| compound | symmetry | case | theory | remark | result | measured |
|---|---|---|---|---|---|---|
| ZrPd2O6 | P-31m | Ag atom occupying a Pd lattice site (Ag_Pd), 1 out of 6 | PBEsol+SOC | - | calculated widest gap near the Fermi level 0.287 eV; calculated gap between filled and empty levels 0.000 eV | - |
| Gd2Si2O7 | C2/m | Sb substituting for Si, 1 in 6 | HSE06 hybrid DFT | doubtful | calculated widest gap near the Fermi level 2.283 eV | - |
| Mg6CdZnS8 | P4/mmm | neutral vacancy on the Mg sublattice (V_Mg) (site 2 of 3), supercell of 32 atoms | HSE06 hybrid DFT | doubtful: the moment doesn't fit the electron count, so bands are partly filled on this k-mesh | calculated widest gap near the Fermi level 0.970 eV; calculated gap between filled and empty levels 0.000 eV; net spin moment of the cell 1.5 μB; largest spin moment on one atom 0.175 μB | - |
| In3AlAs2Sb2 | R3m | Ga substituting for In (next to 1 As and 3 Sb), 1 in 12 | PBEsol0 | - | calculated widest gap near the Fermi level 0.623 eV; calculated gap between filled and empty levels 0.623 eV | - |
| K2NaAg3C6N6 | P-31m | Si atom occupying a C lattice site (Si_C), 1 out of 12 | DD-RSH-CAM | - | calculated widest gap near the Fermi level 5.431 eV; calculated gap between filled and empty levels 5.431 eV | - |
| TiSi6C7 | Imm2 | - | mBEEF | - | calculated widest gap near the Fermi level 1.603 eV; calculated gap between filled and empty levels 1.603 eV | - |
| Ba2SnTiO6 | Fm-3m | - | HSE06 hybrid DFT | - | calculated widest gap near the Fermi level 4.454 eV; calculated gap between filled and empty levels 4.454 eV | - |
| In2Al2PAs3 | Amm2 | neutral Al interstitial, 32-atom cell | HSE06 hybrid DFT | doubtful | calculated widest gap near the Fermi level 0.595 eV | - |
| CdZnGeO4 | Cmcm | - | AM05 | - | calculated widest gap near the Fermi level 1.250 eV; calculated gap between filled and empty levels 1.250 eV | - |
| InGa6P7 | Imm2 | neutral vacancy on the Ga sublattice (V_Ga) (site 3 of 3), supercell of 28 atoms | HSE06 hybrid DFT | - | calculated widest gap near the Fermi level 1.385 eV; calculated gap between filled and empty levels 0.000 eV | - |
| MgZn2SSe2 | Cm | As atom occupying a Se lattice site (As_Se) (site 3 of 4), 1 out of 8 | HSE06 hybrid DFT | doubtful | calculated widest gap near the Fermi level 2.253 eV; net spin moment of the cell 0.000 μB; largest spin moment on one atom 0.000 μB | - |
| chalcopyrite ZnGeP2 | I-42d | Te substituting for Ge, 1 in 8 | HSE06 hybrid DFT | - | calculated widest gap near the Fermi level 0.299 eV; calculated gap between filled and empty levels 0.171 eV | undoped ZnGeP2 (I-42d): band gap = 2.0 eV (single crystal, absorption edge and electroreflectance) |
| CsCl2 | I4/mmm | neutral Cl vacancy (6-fold site), 30-atom cell | B1WC | - | calculated widest gap near the Fermi level 2.087 eV; calculated gap between filled and empty levels 2.087 eV; net spin moment of the cell 1 μB; largest spin moment on one atom 0.472 μB | - |
| Cd3Zn5S5Se3 | Cm | neutral Cu interstitial defect (Cu_i), supercell of 32 atoms | r2SCAN meta-GGA | - | calculated widest gap near the Fermi level 1.333 eV; calculated gap between filled and empty levels 0.000 eV | - |
| BaVS2O8 | R-3 | W atom occupying a vanadium lattice site (W_V), 1 out of 4 | DD-RSH-CAM | doubtful: the run may have ended in a false, metastable or unconverged electronic or spin state | calculated widest gap near the Fermi level 3.376 eV; calculated gap between filled and empty levels 0.000 eV | - |
| cubic Na3PSe4 | I-43m | - | r2SCAN meta-GGA | - | calculated widest gap near the Fermi level 1.537 eV; calculated gap between filled and empty levels 1.537 eV | - |